{"formula": "zirconium molybdate (ZrMo₂O₈)", "sg": "No. 164", "case": "free-standing 2D crystal, 2 layers", "xc": "PBE+D3(BJ)", "ionization energy [eV]": 8.8}
{"formula": "TiCo₆Ge₆", "sg": "No. 191", "case": "(101̄1)-oriented surface, 7.6 Å film", "xc": "DFT-PBE", "average nearest-neighbor distance [Å]": 2.399, "slab thickness between the outermost nuclei [Å]": 6.383, "separation of the closest pair of atoms [Å]": 2.284}
{"formula": "VMnN", "sg": "No. 109", "xc": "DFT-PBE", "remark": "doubtful", "unit-cell edge length a [Å]": 3.977, "lattice parameter c [Å]": 7.762, "crystal density [g/cc]": 6.488, "average nearest-neighbor distance [Å]": 1.929, "separation of the closest pair of atoms [Å]": 1.917}
{"formula": "ordered Ge₁.₅Si₁.₅N₄", "sg": "No. 174", "case": "C_N center (next to 3 Si), 6.25% C", "xc": "DFT-PBEsol", "unit-cell edge length a [Å]": 7.899, "lattice parameter c [Å]": 2.990, "average of the 3 shortest interatomic distances from the doping site [Å]": 1.823, "volume change per atom [%]": 1.520}
{"formula": "TlInZr2O6", "sg": "Amm2", "xc": "DFT-PBEsol", "calculated energy band gap [eV]": 2.8}
{"formula": "TaWTe4", "sg": "P-6m2", "case": "neutral Ta-on-W antisite, 24-atom cell", "xc": "DFT-PBE", "remark": "doubtful", "average DOS within approximately ±0.4 eV of the Fermi level [states/eV per atom]": 0.581}
{"formula": "In₅GaS₆", "case": "free-standing 2D crystal", "xc": "DFT-r2SCAN", "calculated largest E_g near the Fermi energy [eV]": 2.267, "calculated energy separation between the highest filled and lowest empty states [eV]": 2.267}
{"formula": "wurtzite cadmium telluride", "case": "(101̄0)-oriented surface, 4.0 Å film", "xc": "DFT-PBE", "surface energy [J/m^2]": 0.2}
{"formula": "HfTaB2", "sg": "P4/mmm", "case": "Si substituting for B (next to 4 Hf and 2 Ta), 1 in 16", "xc": "DFT-r2SCAN", "remark": "doubtful", "substitutional energy [eV]": 1.3}
{"formula": "alpha-magnesium chloride", "sg": "No. 166", "case": "free-standing 2D crystal, 2 layers", "xc": "PET-OMat-S+D3(BJ) (machine-learned potential)", "energy of cleavage [J/m^2]": 0.2}
{"formula": "BaZrTe₆", "sg": "No. 38", "case": "free-standing 2D crystal, 1 layer", "xc": "PET-OMAD-S (machine-learned potential)", "remark": "doubtful: it includes the strain energy of another functional's geometry", "E_form [eV atom⁻¹]": -0.7}
{"formula": "Hf₂ZrS₆", "sg": "No. 12", "xc": "PET-OMat-S+D3(BJ) (machine-learned potential)", "bulk modulus [GPa]": 42}
{"formula": "PtNiSi2", "sg": "Pmc21", "case": "(010) surface, 17.4 Å film", "xc": "DFT-PBEsol", "work function φ [eV]": 4.8}
{"formula": "Ni₂InSb", "sg": "No. 31", "xc": "SevenNet-0 (machine-learned potential)", "E_form [eV atom⁻¹]": -0.2}
{"formula": "TiSnS₃Se", "sg": "No. 156", "case": "Sn_Ti⁰ center, 24-atom cell, from the pure elements", "xc": "r²SCAN+rVV10", "remark": "doubtful: it includes the strain energy of another functional's geometry", "formation energy E_f [eV]": 3.2}
{"formula": "ordered W₀.₅Mo₀.₅Te₂", "sg": "No. 31", "xc": "PBE+D3(BJ)", "average DOS within approximately ±0.4 eV of the Fermi level [states/eV per atom]": 0.336}
{"formula": "Cd₃Hg₃Se₂STe₃", "sg": "No. 8", "xc": "r²SCAN+D4", "ΔE_mix vs. R3m CdHgSeTe and R3m CdHgSTe [meV/atom]": -0.692}
{"formula": "C54 TiSi2", "sg": "Fddd", "lab value": "a = 4.8, b = 8.27, c = 8.55 Å (quoted from Rosenkranz and Frommeyer, on the paper's own axes), density = 4.13 g/cm³ (orthorhombic, X-ray density)", "xc": "DFT (LDA)", "unit-cell edge length a [Å]": 4.737, "b-axis lattice constant [Å]": 8.140, "lattice parameter c [Å]": 8.448, "crystal density [g/cc]": 4.243, "average nearest-neighbor distance [Å]": 2.510, "separation of the closest pair of atoms [Å]": 2.505}
{"formula": "ordered AlP₀.₇₅As₀.₂₅", "sg": "No. 8", "case": "(0 1 0)-oriented surface, 9.8 Å film", "xc": "rev-vdW-DF2", "ionization energy [eV]": 5.8}
{"formula": "GeSi₂", "sg": "No. 12", "case": "Hᵢ⁰ center, 36-atom cell", "xc": "DFT-PBE", "max. displacement of host atoms [Å]": 0.522}
{"formula": "ordered GeS₀.₂₅Se₀.₇₅", "sg": "No. 6", "case": "Ge_S⁰ center, 32-atom cell", "lab value": "GeS0.25Se0.75 (alloy, Pnma): band gap = 1.27 eV (nanostructure, diffuse reflectance)", "xc": "HSE06@PBE", "remark": "doubtful", "calculated largest E_g near the Fermi energy [eV]": 0.656}
{"formula": "BeMgO₂", "sg": "No. 156", "case": "(112̄0)-oriented surface, 9.1 Å film", "xc": "DFT-r2SCAN", "calculated energy band gap [eV]": 4.1}
{"formula": "BiSbTe₃", "sg": "No. 160", "case": "free-standing 2D crystal, 1 layer", "xc": "PBE+D3(BJ)", "calculated E_g^dir [eV]": 1.079}
{"formula": "ThCoSi₃", "sg": "No. 107", "xc": "DFT-r2SCAN", "unit-cell edge length a [Å]": 4.159, "lattice parameter c [Å]": 9.438}
{"formula": "rock-salt potassium fluoride", "case": "(0 0 1)-oriented surface, 5.4 Å film", "xc": "DFT-PBEsol", "surface energy [J/m^2]": 0.2}
{"formula": "ZrPtGe₂", "sg": "No. 31", "xc": "PET-OMAD-S (machine-learned potential)", "E_form [eV atom⁻¹]": -0.6}
{"formula": "rock-salt rubidium bromide", "case": "(1 1 0)-oriented surface, 14.5 Å film", "xc": "DFT-PBEsol", "ionization energy [eV]": 5.5}
{"formula": "CuAu-ordered GaAs₀.₅Sb₀.₅", "case": "Se_Sb center, 1 in 8", "xc": "DFT-PBE", "remark": "doubtful", "substitutional energy [eV]": -0.3}
{"formula": "MoPI", "sg": "No. 186", "xc": "DFT-r2SCAN", "remark": "doubtful: it includes the strain energy of another functional's geometry", "E_form [eV atom⁻¹]": 0.0}
{"formula": "ordered HgS₀.₅Te₀.₅", "sg": "No. 156", "case": "Cd_Hg center (next to 1 S and 3 Te), 1 in 18", "xc": "PBE+D3(BJ)", "substitutional energy [eV]": -0.7}
{"formula": "WC-type molybdenum phosphide", "case": "Se_P center, under +2% of biaxial strain in the (0001) plane, 1 in 18", "xc": "DFT-PBE", "substitutional energy [eV]": 1.4}
{"formula": "HfZrTi₄N₆", "sg": "No. 6", "xc": "DFT-r2SCAN", "remark": "doubtful: it includes the strain energy of another functional's geometry", "ΔE_mix vs. P2/m ZrTi₂N₃ and P2/m HfTi₂N₃ [meV/atom]": -1.544}